First-principles data

Crystal & Symmetry & Case & measured & Theory & Remark & Calculated Eg (direct) [eV] \\
\hline
LaCuOSe & P4/nmm & - & band gap = 2.8 eV (powder, diffuse reflectance absorption edge) & HSE03 & - & 2.493 \\
Ba2SnO4 & I4/mmm, #139 & with the lattice vectors of Ba2PbO4 & - & DFT-PBEsol & - & 2.342 \\
W2MoO9 & P-3m1, #164 & uniaxially strained by +0.8% along [0001] & - & HSE06@PBE & - & 2.147 \\
ordered Ge0.5Si0.5O2 & P-421m, #113 & - & - & HSE06@PBE & - & 4.549 \\
HfSnO4 & P-4m2, #115 & with the lattice vectors of HfTiO4 & - & GW (G0W0@PBE) & - & 3.711 \\
wurtzite GaP & P63mc & - & GaP (P63mc): band gap = 2.19 eV (nanostructure, film, 10 K, photoluminescence excitation) & DFT-r2SCAN & - & 1.646 \\
Sb2AsClI2 & Pmc21, #26 & - & - & HSE06@PBE & - & 1.173 \\
BeSe & Fm-3m, #225 & - & BeSe (zincblende, F-43m): smallest direct gap = 5.5 eV (direct gap at zone centre) & DFT-r2SCAN & - & 3.593 \\
ordered Hf0.5Ti0.5O2 & P-4m2, #115 & - & - & AM05 & - & 2.400 \\
α-CsPbI3 & Pm-3m, #221 & - & - & PBE0@PBE & doubtful: the k-mesh, or the interpolation on it, may be too coarse & 2.471 \\
ordered GaTe0.5Se0.5 & P63mc, #186 & under biaxial strain of +3% in the (0001) plane, other dimensions fixed & GaTe0.5Se0.5 (alloy, monoclinic, C2/m): band gap = 1.8 eV (nanostructure, photoluminescence) & PBE+D3(BJ) & - & 0.426 \\
zinc-blende ZnO & - & - & band gap = 3.27 eV (zinc blende) & GW (G0W0@LDA) & - & 2.162 \\